DFT results

| compound | space group | system | expt. | method | remark | result |
|---|---|---|---|---|---|---|
| Al4InBP6 | Cm, No. 8 | - | - | DFT-PBEsol | - | formation energy per atom -0.33 eV/atom |
| C12H16Cl4N2O6Pt | P-1, No. 2 | at 8 GPa | C12H16Cl4N2O6Pt (P-1) at ambient pressure: volume 11.36 Å³/atom (173 K, diffraction) | PET-MAD-S 1.6+D3(BJ) (machine-learned potential) | - | volume 8.5 Å^3/atom |
| Cr2MoZn12 | I4/m | - | - | DFT (LDA) | - | theoretical band-gap energy 0.00 eV |
| SiBi4Se7 | P-3m1 | - | - | DFT (LDA) | doubtful: it includes the strain energy of another functional's geometry | formation energy per atom -0.28 eV/atom |
| Fe4ULiSb4 | Cmmm, No. 65 | - | - | TASK | - | DOS within ~0.2 eV of EF 0.356 states/eV per atom; degree of spin polarisation around EF 33.91 %; maximum site-projected spin moment 2.769 μ_B |
| CrZn | Pm-3m | - | - | DFT (LDA) | - | DOS within ~0.4 eV of EF 0.861 states/eV per atom; maximum site-projected spin moment 2.567 μ_B |
| vanadium digermanide | P6222, No. 180 | +3.6% biaxial strain in the (11-20) plane | - | GAM | - | theoretical band-gap energy 0.00 eV |
| C4H5N3Se | P-1, No. 2 | - | - | r²SCAN+D3(BJ) | - | formation energy per atom 0.00 eV/atom |
| Ru6MoCr | P-6m2, No. 187 | +3% uniaxial strain along [11-20], other dimensions held | - | MACE-MPA-0 (machine-learned potential) | - | energy difference ΔE with respect to the unstrained lattice 18.62 meV atom⁻¹; longitudinal stress in uniaxial tension (+) or compression (−) 13.58 GPa |
| LuCaNaH6 | P-6, No. 174 | -0.8% biaxial strain in the (11-20) plane | - | DFT-PBEsol | - | energy difference ΔE with respect to the unstrained lattice 0.724 meV atom⁻¹; average in-plane stress (σxx + σyy)/2 (tensile > 0) -1.049 GPa |
| dicobalt boride | I4/mcm, No. 140 | -0.5% uniaxial strain along [110] | unstrained Co2B (Al2Cu type, I4/mcm): saturation moment per atom 0.507 μB (bulk magnetic measurements) | DFT-PBEsol | - | magnetic moment 0.60 μB per atom |
| Pb5Sn6Si5 | P3m1, No. 156 | - | - | HLE17 | - | theoretical band-gap energy 0.00 eV |